Calculated properties

| compound | space group | case | observed | method | mean atomic volume [Å3/atom] |
|---|---|---|---|---|---|
| ordered Si0.5Ge2.5N4 | Pm, monoclinic | (001) biaxial strain, ε = -3% | - | PET-OMat-S (machine-learned potential) | 11.9 |
| V3Ta2CN4 | P3m1, trigonal | (10-10) biaxial strain, ε = +2.4% | - | PET-OMat-S (machine-learned potential) | 10.1 |
| Co3Mo3Ta2 | Amm2, orthorhombic | pressure: 9 GPa | - | EAM (force field) | 13.9 |
| rock-salt yttrium monosulfide | - | - | volume = 20.65 Å³/atom (diffraction) | PBEsol | 20.3 |
| Ca2ZrTiO6 | Pmm2 | - | - | PBE | 13.8 |
| Sc3YAl2O9 | P3m1, trigonal | - | - | MACE-MPA-0 (machine-learned potential) | 11.0 |
| SnCu4P4 | P-43m, cubic | - | - | r2SCAN | 18.1 |
| silica | I4_1/amd, tetragonal | - | SiO2 (P3221): volume = 12.58 Å³/atom (298 K, diffraction) | r2SCAN | 8.5 |
| ordered W0.75Mo0.25S2 | P-6m2, hexagonal | (0001) biaxial strain, ε = +0.75% | - | GFN1-xTB (tight binding) | 17.4 |
| HgK2F4 | I4/mmm, tetragonal | - | - | PBEsol | 19.5 |
| wurtzite indium nitride | - | - | volume = 15.39 Å³/atom (diffraction) | r2SCAN | 15.6 |
| ilmenite sodium antimonate | R-3, rhombohedral | - | volume = 12.92 Å³/atom (diffraction) | r2SCAN | 12.9 |
| ordered In0.5GaAl0.5O3 | R3, rhombohedral | (0001) biaxial strain, ε = -1.5% | - | MACE-MPA-0+D3(BJ) (machine-learned potential) | 10.0 |
| Ti2CSe2 | I4/mmm, tetragonal | pressure: 6 GPa | - | LDA | 16.3 |
| AlCu3Pd3Fe | P-4m2, tetragonal | - | - | EAM (force field) | 13.7 |
| cubic MoCaO3 | - | pressure: 3 GPa | MoCaO3 (Pnma) at ambient pressure: volume = 11.84 Å³/atom (diffraction) | PW91 | 12.1 |